Relaxed structures from a DFT study of interstitial W in MoO3 (Pnma)

They can include metastable forms and reference structures, such as a clean host or a free molecule. Learned potentials proposed many of the starting structures, and made any amorphous part.

A periodic cell (Mo64O192W, charge +3, atomic moments summing to 0.9 μB), relaxed in r2SCAN+rVV10:
257
Lattice="0 0 -15.6142 13.7642 0 -7.8071 0 -14.7136 -7.8071" pbc="T T T"
Mo 12.377 -11.964 -27.635
O 8.082 -13.751 -27.36
O 12.877 -13.806 -27.308
O 10.731 -11.968 -27.339
O 12.877 -10.129 -27.305
O 10.069 -14.054 -25.568
Mo 8.413 -13.944 -25.636
Mo 8.431 -10.011 -25.583
O 10.087 -9.91 -25.518
O 6.01 -13.765 -25.371
O 12.618 -11.966 -25.397
O 12.515 -8.289 -25.408
O 8.231 -11.983 -25.165
O 10.605 -11.955 -23.717
Mo 12.447 -11.951 -23.702
Mo 12.319 -8.24 -23.685
Mo 12.312 -4.578 -23.725
O 8.125 -13.71 -23.588
O 10.654 -4.549 -23.597
O 8.171 -10.351 -23.5
O 10.667 -8.288 -23.46
O 8.12 -6.402 -23.482
O 12.836 -13.777 -23.399
O 5.625 -11.945 -23.377
O 12.836 -10.149 -23.399
O 12.835 -6.431 -23.396
O 12.862 -2.741 -23.446
O 3.119 -13.811 -23.226
Mo 1.46 -13.803 -23.086
W 8.791 -12.102 -23.128
O 9.839 -13.317 -21.785
Mo 8.367 -6.343 -21.76
O 7.67 -11.941 -21.605
O 9.763 -10.543 -21.611
O 10.024 -6.321 -21.611
O 9.991 -2.762 -21.619
O 12.603 -0.92 -21.564
O 5.744 -13.824 -21.474
O 12.415 -11.953 -21.542
O 12.59 -8.303 -21.531
O 7.899 -8.236 -21.474
O 5.947 -6.435 -21.478
O 7.774 -4.565 -21.48
O 12.52 -4.579 -21.545
O 1.217 -13.817 -21.364
O 1.261 -10.12 -21.363
O 6.092 -10.086 -21.434
O 3.778 -11.838 -21.325
O 3.745 -8.31 -21.331
Mo 5.428 -12.015 -21.181
Mo 8.172 -10.02 -21.173
Mo 5.397 -8.24 -21.18
Mo 9.205 -14.492 -20.633
Mo 12.311 -11.94 -19.787
Mo 12.296 -8.281 -19.814
Mo 12.314 -4.596 -19.816
Mo 12.347 -0.935 -19.848
O 10.629 -8.352 -19.737
O 10.687 -0.962 -19.723
O 8.109 -6.413 -19.61
O 10.661 -4.562 -19.624
O 8.132 -2.797 -19.593
O 8.186 -13.703 -19.469
O 12.928 -13.722 -19.49
O 10.662 -12.058 -19.53
O 0.91 -11.968 -19.505
O 5.696 -11.954 -19.455
O 12.845 -10.118 -19.503
O 0.938 -8.298 -19.477
O 5.645 -8.277 -19.456
O 12.809 -6.445 -19.514
O 12.873 -2.757 -19.506
O 3.115 -13.792 -19.385
O 8.12 -10.116 -19.448
O 3.139 -6.472 -19.36
O 5.656 -4.592 -19.443
O 3.123 -10.124 -19.326
Mo 1.461 -13.81 -19.195
Mo 1.467 -10.131 -19.183
Mo 1.484 -6.466 -19.189
Mo 8.342 -6.466 -17.874
Mo 8.339 -2.832 -17.874
O 9.999 -6.496 -17.725
O 9.994 -2.763 -17.678
O 6.009 -13.778 -17.556
O 12.57 -11.932 -17.629
O 10.029 -10.101 -17.572
O 7.785 -8.264 -17.584
O 12.506 -8.292 -17.647
O 5.954 -6.438 -17.571
O 12.561 -4.6 -17.628
O 5.967 -2.759 -17.562
O 7.786 -0.969 -17.562
O 12.479 -0.924 -17.635
O 1.241 -13.78 -17.461
O 9.996 -13.807 -17.498
O 1.22 -10.153 -17.453
O 5.984 -10.121 -17.54
O 1.252 -6.441 -17.463
O 7.806 -4.623 -17.54
O 1.226 -2.764 -17.488
Mo 8.341 -13.778 -17.373
O 3.772 -11.97 -17.434
O 7.858 -11.942 -17.44
Mo 8.381 -10.103 -17.404
O 3.777 -8.285 -17.397
O 3.765 -4.595 -17.421
O 3.794 -0.893 -17.41
Mo 5.425 -11.951 -17.267
Mo 5.435 -8.274 -17.252
Mo 5.421 -4.601 -17.258
Mo 5.449 -0.914 -17.257
Mo 12.341 -11.95 -15.909
Mo 12.336 -8.291 -15.912
Mo 12.313 -4.634 -15.907
Mo 12.345 -0.958 -15.917
O 10.656 -4.657 -15.774
O 10.683 -11.934 -15.728
O 10.685 -8.304 -15.694
O 8.131 -6.48 -15.695
O 8.122 -2.782 -15.684
O 8.101 -13.849 -15.571
O 12.857 -13.802 -15.631
O 0.814 -11.961 -15.576
O 12.885 -10.12 -15.595
O 8.176 -10.05 -15.578
O 0.921 -8.279 -15.603
O 12.871 -6.456 -15.614
O 0.917 -4.593 -15.596
O 12.838 -2.765 -15.596
O 0.91 -0.915 -15.631
O 10.699 -0.896 -15.607
O 3.104 -13.773 -15.452
O 5.646 -11.955 -15.532
O 3.112 -10.145 -15.456
O 5.678 -8.285 -15.528
O 5.656 -4.602 -15.533
O 3.103 -2.751 -15.487
O 5.682 -0.92 -15.526
O 3.122 -6.418 -15.436
Mo 1.45 -13.816 -15.3
Mo 1.459 -10.09 -15.296
Mo 1.466 -6.417 -15.292
Mo 1.451 -2.75 -15.294
Mo 8.356 -6.503 -13.964
Mo 8.363 -2.885 -13.972
O 10.011 -6.478 -13.801
O 10.025 -2.885 -13.801
Mo 8.387 -13.781 -13.719
O 10.041 -13.75 -13.708
O 7.861 -11.953 -13.697
O 12.524 -11.971 -13.742
O 10.055 -10.165 -13.673
Mo 8.403 -10.137 -13.718
O 12.594 -8.288 -13.729
O 7.801 -4.652 -13.661
O 12.535 -4.628 -13.742
O 6.052 -2.751 -13.671
O 12.577 -0.913 -13.686
O 1.217 -13.809 -13.575
O 5.975 -13.78 -13.642
O 1.233 -10.112 -13.574
O 5.989 -10.126 -13.636
O 7.811 -8.278 -13.6
O 1.221 -6.44 -13.571
O 5.963 -6.443 -13.65
O 1.246 -2.745 -13.567
O 8.056 -0.917 -13.648
O 3.77 -11.941 -13.485
O 3.789 -8.283 -13.506
O 3.801 -4.555 -13.509
O 3.721 -1.062 -13.472
Mo 5.427 -11.948 -13.359
Mo 5.457 -4.594 -13.352
Mo 5.375 -0.943 -13.375
Mo 5.445 -8.278 -13.343
Mo 12.352 -8.278 -12.011
Mo 12.316 -4.628 -12.01
Mo 12.566 -0.911 -11.983
O 10.544 -0.607 -12.018
O 10.693 -8.247 -11.871
O 8.141 -6.438 -11.759
O 10.663 -4.653 -11.828
O 8.127 -2.767 -11.803
O 0.958 -11.926 -11.715
O 8.121 -10.168 -11.703
O 0.91 -8.268 -11.697
O 12.896 -6.455 -11.686
O 0.904 -4.606 -11.705
O 12.859 -2.817 -11.688
O 0.932 -0.929 -11.668
O 5.685 -0.92 -11.656
O 3.104 -13.826 -11.593
O 5.694 -11.957 -11.623
O 5.681 -8.292 -11.614
O 3.111 -6.435 -11.558
O 5.682 -4.599 -11.626
O 3.131 -10.069 -11.547
O 3.108 -2.805 -11.514
Mo 1.453 -13.739 -11.392
Mo 1.475 -10.08 -11.386
Mo 1.456 -6.434 -11.389
Mo 1.452 -2.778 -11.375
Mo 8.353 -2.739 -10.062
Mo 8.359 -6.392 -10.037
O 10.014 -6.448 -9.86
O 10.012 -2.689 -9.929
O 12.41 -0.907 -9.874
O 6.021 -10.159 -9.754
O 7.83 -4.58 -9.752
O 12.566 -4.624 -9.828
O 5.961 -2.763 -9.761
O 7.799 -0.921 -9.802
O 1.259 -13.782 -9.669
O 1.238 -10.119 -9.666
O 7.82 -8.264 -9.688
O 5.988 -6.451 -9.737
O 1.232 -6.434 -9.664
O 3.715 -11.969 -9.633
O 3.811 -8.291 -9.6
O 3.78 -4.625 -9.603
O 1.208 -2.77 -9.648
O 3.789 -0.897 -9.632
Mo 5.369 -11.96 -9.493
Mo 5.435 -4.606 -9.45
Mo 5.446 -0.923 -9.47
Mo 5.465 -8.296 -9.446
Mo 12.311 -0.912 -8.114
O 8.122 -2.722 -7.91
O 10.668 -0.914 -7.857
O 0.924 -11.967 -7.777
O 0.927 -8.287 -7.8
O 0.931 -4.606 -7.771
O 0.882 -0.918 -7.797
O 3.116 -10.114 -7.676
O 5.689 -8.314 -7.712
O 3.124 -6.457 -7.654
O 5.662 -4.592 -7.724
O 3.111 -2.755 -7.66
O 5.672 -0.902 -7.743
Mo 1.464 -10.122 -7.478
Mo 1.469 -6.456 -7.482
Mo 1.457 -2.783 -7.492
Mo 8.336 -2.721 -6.174
O 5.954 -2.745 -5.86
O 1.251 -6.467 -5.755
O 1.226 -2.734 -5.763
O 7.809 -0.935 -5.807
O 3.76 -4.577 -5.705
O 3.775 -0.912 -5.719
Mo 5.417 -4.576 -5.552
Mo 5.431 -0.907 -5.55
O 0.971 -4.622 -3.903
O 0.815 -0.92 -3.878
O 3.11 -2.72 -3.755
O 5.658 -0.907 -3.821
Mo 1.457 -2.81 -3.592

A periodic cell (Mo32O96W, charge +5, atomic moments summing to 0.9 μB), relaxed in r2SCAN+rVV10 with forces of up to 0.22 eV/Å left:
129
Lattice="0 7.3568 -7.8071 0 -7.3568 -7.8071 -13.7642 0 0" pbc="T T T"
Mo -5.406 0.882 -13.956
O -1.247 -0.893 -13.754
O -3.753 0.94 -13.802
O -5.94 -0.923 -13.643
O -12.592 0.867 -13.62
O -7.767 0.949 -13.645
O -9.979 -0.893 -13.53
Mo -8.327 -0.937 -13.35
Mo -1.468 -0.925 -12.016
Mo -1.456 2.759 -12.018
O -3.107 2.757 -11.882
O -3.119 -0.913 -11.845
O -5.646 0.949 -11.784
O -5.632 -2.772 -11.744
O -0.931 -2.755 -11.702
O -12.88 -0.912 -11.675
O -0.915 0.922 -11.7
O -12.885 2.759 -11.707
O -10.694 -2.746 -11.551
O -8.103 -0.908 -11.617
O -10.728 0.949 -11.613
O -8.154 2.762 -11.621
Mo -12.349 -2.753 -11.383
Mo -12.371 0.925 -11.336
Mo -5.395 0.941 -10.057
Mo -5.395 4.577 -10.058
Mo -8.059 -4.597 -9.964
Mo -5.365 -2.704 -10.029
O -3.713 -2.745 -9.888
O -3.742 0.95 -9.911
O -3.743 4.567 -9.912
O -1.232 -4.596 -9.761
O -1.267 -0.935 -9.792
O -5.982 2.759 -9.751
O -1.27 2.761 -9.829
O -9.937 -4.598 -9.676
O -6.039 -4.598 -9.743
O -7.802 -2.765 -9.738
O -5.93 -0.906 -9.748
O -7.799 0.939 -9.737
O -10 2.759 -9.675
O -7.799 4.579 -9.732
O -12.566 -2.76 -9.642
O -9.985 -0.893 -9.588
O -12.52 0.938 -9.613
O -12.521 4.58 -9.612
Mo -8.352 2.759 -9.529
Mo -8.329 -0.886 -9.449
Mo -1.554 -4.598 -8.063
Mo -1.55 -0.865 -8.082
Mo -1.543 2.759 -8.111
Mo -1.551 6.38 -8.081
O -3.206 -4.597 -7.973
O -3.201 -0.911 -7.954
O -3.195 2.759 -7.971
O -3.202 6.423 -7.953
O -5.642 -6.428 -7.877
O -5.641 -2.77 -7.878
O -5.64 0.93 -7.865
O -5.64 4.587 -7.867
O -0.837 -6.416 -7.789
O -12.411 -4.597 -7.763
W -10.205 -4.598 -7.812
O -8.363 -4.6 -7.802
O -0.835 -2.781 -7.785
O -12.817 -0.862 -7.813
O -0.99 0.92 -7.795
O -12.902 2.758 -7.79
O -0.989 4.597 -7.79
O -12.816 6.379 -7.812
O -10.688 -6.405 -7.716
O -10.688 -2.792 -7.717
O -8.085 -0.924 -7.719
O -8.16 2.757 -7.732
O -8.085 6.447 -7.719
O -10.638 1.019 -7.599
O -10.638 4.497 -7.6
Mo -12.575 -6.573 -7.506
Mo -12.573 -2.623 -7.505
Mo -12.294 0.994 -7.465
Mo -12.294 4.522 -7.464
Mo -5.405 -2.722 -6.15
Mo -5.4 0.937 -6.143
Mo -5.4 4.581 -6.144
O -1.199 -4.601 -5.962
O -3.753 -2.781 -5.995
O -3.748 0.946 -5.981
O -3.748 4.57 -5.982
O -9.919 -4.598 -5.877
O -6.062 -4.598 -5.874
O -1.247 -0.942 -5.947
Mo -8.359 2.758 -5.873
O -1.277 2.755 -5.939
O -7.767 -2.788 -5.843
O -12.591 -2.704 -5.812
O -5.939 -0.917 -5.836
O -12.567 0.926 -5.756
O -7.811 0.918 -5.816
O -5.987 2.759 -5.84
O -12.567 4.591 -5.756
O -7.812 4.599 -5.821
O -9.978 -0.946 -5.722
O -9.998 2.759 -5.676
Mo -8.119 -4.598 -5.514
Mo -8.326 -0.904 -5.542
Mo -1.468 -0.912 -4.209
Mo -1.467 2.759 -4.213
O -5.646 -2.789 -3.977
O -3.119 -0.924 -4.038
O -3.114 2.757 -4
O -0.916 -2.759 -3.897
O -12.881 -0.926 -3.867
O -5.631 0.933 -3.937
O -0.931 0.917 -3.891
O -12.868 2.759 -3.875
O -8.09 2.76 -3.876
O -10.728 -2.785 -3.804
O -8.102 -0.935 -3.809
O -10.694 0.907 -3.743
Mo -12.349 0.915 -3.576
Mo -12.372 -2.762 -3.529
Mo -5.364 0.864 -2.222
O -3.713 0.905 -2.08
O -1.268 -0.909 -1.984
O -5.93 -0.933 -1.941
O -7.802 0.926 -1.935
O -9.985 -0.944 -1.782
O -12.566 0.921 -1.834
Mo -8.329 -0.952 -1.643

A periodic cell (Mo64O192W, charge +5, atomic moments summing to 0.9 μB), relaxed in r2SCAN+rVV10 with forces of up to 0.12 eV/Å left:
257
Lattice="0 0 -15.6142 13.7642 0 -7.8071 0 -14.7136 -7.8071" pbc="T T T"
Mo 12.338 -11.955 -27.646
O 10.684 -11.954 -27.495
O 8.15 -13.773 -27.366
O 12.874 -13.788 -27.355
O 12.874 -10.122 -27.355
Mo 8.425 -13.859 -25.649
Mo 8.425 -10.05 -25.649
O 10.079 -13.808 -25.524
O 12.544 -11.955 -25.482
O 10.078 -10.101 -25.524
O 12.538 -8.298 -25.467
O 6.007 -13.782 -25.357
O 7.757 -11.954 -25.371
Mo 12.325 -11.955 -23.751
Mo 12.312 -8.298 -23.74
Mo 12.286 -4.657 -23.73
O 10.667 -11.955 -23.581
O 10.655 -8.286 -23.571
O 10.63 -4.645 -23.575
O 8.16 -13.771 -23.51
W 3.589 -11.957 -23.455
O 8.161 -10.138 -23.509
O 8.132 -6.425 -23.498
O 12.864 -13.783 -23.429
O 3.108 -13.735 -23.354
O 5.447 -11.956 -23.424
O 12.864 -10.127 -23.429
O 12.852 -6.472 -23.419
O 12.794 -2.799 -23.417
Mo 1.185 -13.913 -23.13
Mo 8.378 -13.838 -21.776
Mo 8.377 -10.071 -21.776
Mo 8.368 -6.405 -21.772
Mo 8.35 -2.746 -21.772
O 10.026 -13.78 -21.604
O 12.536 -11.955 -21.554
O 10.026 -10.127 -21.603
O 12.546 -8.299 -21.55
O 10.02 -6.419 -21.613
O 12.543 -4.624 -21.557
O 10.005 -2.76 -21.618
O 12.544 -0.902 -21.571
O 6.027 -13.771 -21.474
O 3.882 -11.956 -21.504
O 7.717 -11.954 -21.507
O 6.026 -10.138 -21.476
O 7.836 -8.275 -21.48
O 5.967 -6.439 -21.465
O 7.81 -4.587 -21.466
O 1.192 -13.849 -21.434
O 1.193 -10.061 -21.435
O 3.806 -8.3 -21.363
Mo 5.668 -11.954 -21.165
Mo 5.456 -8.25 -21.168
Mo 12.338 -11.955 -19.833
Mo 12.329 -8.285 -19.828
Mo 12.322 -4.615 -19.831
Mo 12.322 -0.937 -19.832
O 10.672 -8.283 -19.657
O 10.666 -4.613 -19.667
O 10.667 -0.929 -19.669
O 8.137 -13.762 -19.612
O 10.684 -11.956 -19.635
O 8.136 -10.147 -19.611
O 8.118 -6.453 -19.599
O 8.121 -2.764 -19.586
O 12.869 -13.787 -19.493
O 0.897 -11.955 -19.546
O 5.635 -11.954 -19.459
O 12.869 -10.123 -19.493
O 0.908 -8.288 -19.51
O 12.86 -6.447 -19.504
O 12.854 -2.756 -19.539
O 3.066 -13.76 -19.441
O 3.067 -10.15 -19.443
O 5.665 -8.311 -19.445
O 3.109 -6.454 -19.383
O 5.675 -4.601 -19.428
Mo 1.417 -13.793 -19.174
Mo 1.418 -10.116 -19.174
Mo 1.453 -6.439 -19.204
Mo 8.359 -13.789 -17.877
Mo 8.358 -10.121 -17.877
Mo 8.349 -6.46 -17.873
Mo 8.377 -2.805 -17.866
O 10.011 -13.797 -17.701
O 10.01 -10.112 -17.701
O 10.002 -6.453 -17.709
O 10.031 -2.797 -17.727
O 12.538 -0.899 -17.66
O 5.96 -13.755 -17.587
O 7.792 -11.955 -17.577
O 12.539 -11.955 -17.576
O 5.959 -10.155 -17.585
O 7.794 -8.303 -17.572
O 12.525 -8.283 -17.609
O 5.959 -6.462 -17.558
O 7.813 -4.622 -17.557
O 12.533 -4.57 -17.643
O 5.981 -2.767 -17.555
O 7.865 -0.932 -17.555
O 1.264 -13.77 -17.456
O 3.777 -11.957 -17.509
O 1.266 -10.139 -17.456
O 1.239 -6.454 -17.48
O 1.227 -2.784 -17.466
Mo 5.428 -11.955 -17.378
O 3.781 -8.3 -17.426
O 3.784 -4.62 -17.415
O 3.816 -0.938 -17.39
Mo 5.434 -8.279 -17.252
Mo 5.471 -0.968 -17.252
Mo 5.436 -4.623 -17.249
Mo 12.22 -11.955 -15.877
Mo 12.27 -8.189 -15.898
Mo 12.287 -4.54 -15.923
Mo 12.312 -0.899 -15.932
O 10.567 -11.955 -15.782
O 10.616 -8.261 -15.753
O 10.631 -4.551 -15.767
O 10.655 -0.91 -15.764
O 8.112 -13.778 -15.684
O 8.111 -10.131 -15.683
O 8.11 -6.468 -15.688
O 8.133 -2.77 -15.691
O 12.927 -13.777 -15.61
O 0.906 -11.954 -15.59
O 5.627 -11.956 -15.568
O 12.928 -10.133 -15.61
O 0.929 -8.304 -15.608
O 12.795 -6.399 -15.611
O 0.913 -4.642 -15.613
O 12.853 -2.724 -15.611
O 0.899 -1.001 -15.635
O 5.66 -8.336 -15.526
O 3.123 -6.469 -15.458
O 5.665 -4.608 -15.526
O 3.133 -2.828 -15.452
O 5.718 -0.893 -15.53
O 3.117 -13.749 -15.439
O 3.117 -10.16 -15.442
Mo 1.456 -13.78 -15.273
Mo 1.456 -10.129 -15.273
Mo 1.466 -6.482 -15.293
Mo 1.476 -2.857 -15.307
Mo 8.361 -13.793 -13.96
Mo 8.361 -10.117 -13.96
Mo 8.349 -6.45 -13.965
Mo 8.369 -2.79 -13.965
O 10.018 -13.79 -13.813
O 12.575 -11.955 -13.79
O 10.018 -10.121 -13.812
O 12.545 -8.296 -13.763
O 10.004 -6.438 -13.811
O 10.021 -2.776 -13.806
Mo 5.436 -11.955 -13.716
O 7.797 -11.955 -13.659
O 5.967 -6.449 -13.654
O 7.811 -4.609 -13.66
O 12.543 -4.574 -13.749
O 5.968 -2.756 -13.658
O 7.838 -0.92 -13.674
O 12.546 -0.897 -13.743
O 5.96 -13.76 -13.625
O 5.96 -10.15 -13.627
O 7.804 -8.295 -13.638
O 1.239 -6.459 -13.571
O 1.222 -2.773 -13.591
O 3.807 -0.894 -13.553
O 1.231 -13.787 -13.548
O 3.795 -11.955 -13.514
O 1.233 -10.121 -13.549
O 3.789 -8.265 -13.492
O 3.783 -4.613 -13.495
Mo 5.458 -0.945 -13.36
Mo 5.443 -8.257 -13.337
Mo 5.437 -4.604 -13.343
Mo 12.323 -8.26 -12.025
Mo 12.321 -4.581 -12.024
Mo 12.328 -0.912 -12.021
O 10.667 -8.266 -11.862
O 10.665 -4.583 -11.86
O 10.671 -0.913 -11.85
O 8.149 -10.136 -11.751
O 8.12 -6.43 -11.779
O 8.118 -2.742 -11.792
O 0.922 -11.955 -11.68
O 5.714 -11.955 -11.693
O 0.92 -8.279 -11.681
O 12.854 -6.44 -11.732
O 0.922 -4.595 -11.705
O 12.859 -2.75 -11.697
O 0.907 -0.908 -11.703
O 3.108 -13.798 -11.551
O 5.686 -8.31 -11.612
O 5.676 -4.594 -11.621
O 3.108 -2.739 -11.577
O 5.666 -0.885 -11.637
O 3.108 -10.115 -11.55
O 3.112 -6.438 -11.545
Mo 1.447 -13.802 -11.397
Mo 1.448 -10.108 -11.397
Mo 1.455 -6.427 -11.386
Mo 1.452 -2.756 -11.397
Mo 8.376 -6.39 -10.059
Mo 8.349 -2.736 -10.066
Mo 5.744 -11.955 -9.973
O 10.03 -6.4 -9.919
O 10.002 -2.744 -9.902
O 7.812 -4.573 -9.75
O 12.531 -4.626 -9.836
O 5.959 -2.733 -9.751
O 7.795 -0.893 -9.764
O 12.524 -0.914 -9.802
O 1.224 -13.792 -9.654
O 3.876 -11.959 -9.705
O 1.224 -10.116 -9.654
O 6.003 -10.128 -9.742
O 7.863 -8.263 -9.748
O 1.23 -6.412 -9.659
O 5.979 -6.428 -9.749
O 1.24 -2.74 -9.673
O 3.814 -8.255 -9.583
O 3.783 -4.572 -9.61
O 3.781 -0.895 -9.618
Mo 5.469 -8.227 -9.445
Mo 5.436 -4.572 -9.442
Mo 5.434 -0.916 -9.444
Mo 12.268 -1.009 -8.091
O 8.11 -2.728 -7.881
O 10.614 -0.937 -7.946
O 1.352 -11.955 -7.77
O 0.902 -8.195 -7.827
O 0.913 -4.554 -7.805
O 0.928 -0.891 -7.801
O 3.11 -10.177 -7.742
O 5.717 -8.302 -7.724
O 5.663 -4.588 -7.719
O 3.123 -2.725 -7.651
O 5.66 -0.858 -7.719
O 3.134 -6.362 -7.644
Mo 1.187 -9.998 -7.516
Mo 1.477 -6.338 -7.5
Mo 1.466 -2.713 -7.486
O 1.224 -6.423 -5.783
O 1.24 -2.735 -5.763
O 5.969 -2.747 -5.847
O 7.805 -0.901 -5.832
O 3.783 -4.577 -5.687
O 3.79 -0.933 -5.684
Mo 5.437 -4.59 -5.535
Mo 5.443 -0.939 -5.529
O 0.922 -4.601 -3.897
O 0.918 -0.917 -3.873
O 5.687 -0.887 -3.805
O 3.112 -2.756 -3.734
Mo 1.455 -2.768 -3.579

A periodic cell (Mo32O96W, charge +5, atomic moments summing to 0.9 μB), relaxed in r2SCAN+rVV10 with forces of up to 0.23 eV/Å left:
129
Lattice="0 7.3568 -7.8071 0 -7.3568 -7.8071 -13.7642 0 0" pbc="T T T"
Mo -5.36 0.947 -13.954
O -3.709 0.971 -13.806
O -1.301 -0.904 -13.694
O -5.888 -0.901 -13.641
O -7.784 0.936 -13.632
O -9.948 -0.936 -13.469
O -12.531 0.928 -13.516
Mo -8.292 -0.892 -13.345
Mo -1.601 -0.83 -11.989
Mo -1.531 2.76 -12.009
O -3.255 -0.841 -11.866
O -3.183 2.759 -11.864
O -5.583 -2.766 -11.774
O -5.616 0.942 -11.766
O -0.958 -2.727 -11.684
O -12.832 -0.898 -11.707
O -0.973 0.93 -11.687
O -12.875 2.761 -11.679
O -10.787 -2.954 -11.638
O -8.033 -0.941 -11.618
O -8.133 2.755 -11.638
O -10.65 0.981 -11.491
Mo -12.718 -2.692 -11.419
Mo -12.309 0.97 -11.366
Mo -5.345 -2.708 -10.048
Mo -5.362 0.944 -10.045
Mo -5.364 4.575 -10.043
O -1.275 -4.599 -9.854
O -3.693 -2.747 -9.889
O -3.71 0.964 -9.891
O -3.713 4.556 -9.88
O -5.974 -4.599 -9.762
O -1.281 -0.916 -9.85
Mo -8.333 2.757 -9.793
O -1.274 2.758 -9.836
O -9.792 -4.579 -9.749
O -7.678 -2.783 -9.726
O -12.614 -2.74 -9.725
O -5.895 -0.906 -9.737
O -12.588 0.914 -9.657
O -7.794 0.917 -9.724
O -5.962 2.758 -9.732
O -12.575 4.607 -9.653
O -7.787 4.599 -9.729
O -9.93 -1.004 -9.639
O -9.97 2.767 -9.584
Mo -8.006 -4.597 -9.379
Mo -8.283 -0.914 -9.44
Mo -1.487 -4.597 -8.107
Mo -1.486 -0.908 -8.112
Mo -1.481 2.76 -8.114
Mo -1.487 6.428 -8.11
O -5.602 -6.415 -7.875
O -3.138 -4.6 -7.945
O -5.603 -2.78 -7.875
O -3.137 -0.916 -7.932
O -3.132 2.755 -7.917
O -3.138 6.441 -7.931
O -0.934 -6.437 -7.808
O -12.911 -4.597 -7.793
O -0.937 -2.757 -7.813
O -12.9 -0.927 -7.776
O -5.573 0.924 -7.835
O -0.944 0.919 -7.782
O -12.882 2.759 -7.779
O -8.01 2.761 -7.808
O -5.583 4.594 -7.835
O -0.949 4.6 -7.784
O -12.897 6.445 -7.772
O -10.748 -6.401 -7.715
O -8.066 -4.591 -7.682
O -10.746 -2.789 -7.698
O -8.073 -0.93 -7.707
O -10.71 0.906 -7.663
O -8.071 6.444 -7.707
O -10.707 4.606 -7.63
Mo -12.364 0.913 -7.485
Mo -12.364 4.604 -7.482
Mo -12.391 -6.432 -7.433
Mo -12.391 -2.763 -7.432
Mo -5.355 -2.785 -6.147
Mo -5.31 0.855 -6.12
Mo -7.969 2.759 -6.098
Mo -5.308 4.664 -6.122
O -3.704 -2.81 -6.004
O -3.659 0.896 -5.967
O -3.656 4.626 -5.98
O -1.267 -4.598 -5.921
O -1.301 -0.937 -5.891
O -1.293 2.761 -5.864
O -9.981 -4.601 -5.773
O -5.961 -4.597 -5.845
O -7.788 -2.772 -5.816
O -5.883 -0.94 -5.832
O -7.718 0.924 -5.849
O -9.819 2.732 -5.779
O -5.964 2.761 -5.846
O -7.742 4.59 -5.847
O -12.545 -2.764 -5.709
O -9.944 -0.881 -5.665
O -12.571 0.924 -5.739
O -12.6 4.593 -5.74
Mo -8.334 -4.596 -5.628
Mo -8.288 -0.94 -5.537
Mo -1.596 -1.008 -4.185
Mo -1.585 2.758 -4.165
O -3.249 -0.997 -4.056
O -5.608 -2.781 -3.957
O -5.589 0.928 -3.964
O -3.238 2.762 -4.047
O -0.973 -2.77 -3.876
O -12.853 -0.94 -3.901
O -0.96 0.89 -3.882
O -12.942 2.756 -3.885
W -10.027 2.757 -3.89
O -8.207 2.76 -3.884
O -8.035 -0.89 -3.808
O -10.784 1.109 -3.792
O -10.657 -2.803 -3.702
Mo -12.313 -2.801 -3.559
Mo -12.716 0.857 -3.607
Mo -5.344 0.869 -2.239
O -3.691 0.906 -2.089
O -1.282 -0.922 -2.04
O -5.898 -0.93 -1.93
O -12.632 0.895 -1.912
O -7.697 0.948 -1.911
O -9.935 -0.863 -1.824
Mo -8.286 -0.933 -1.634
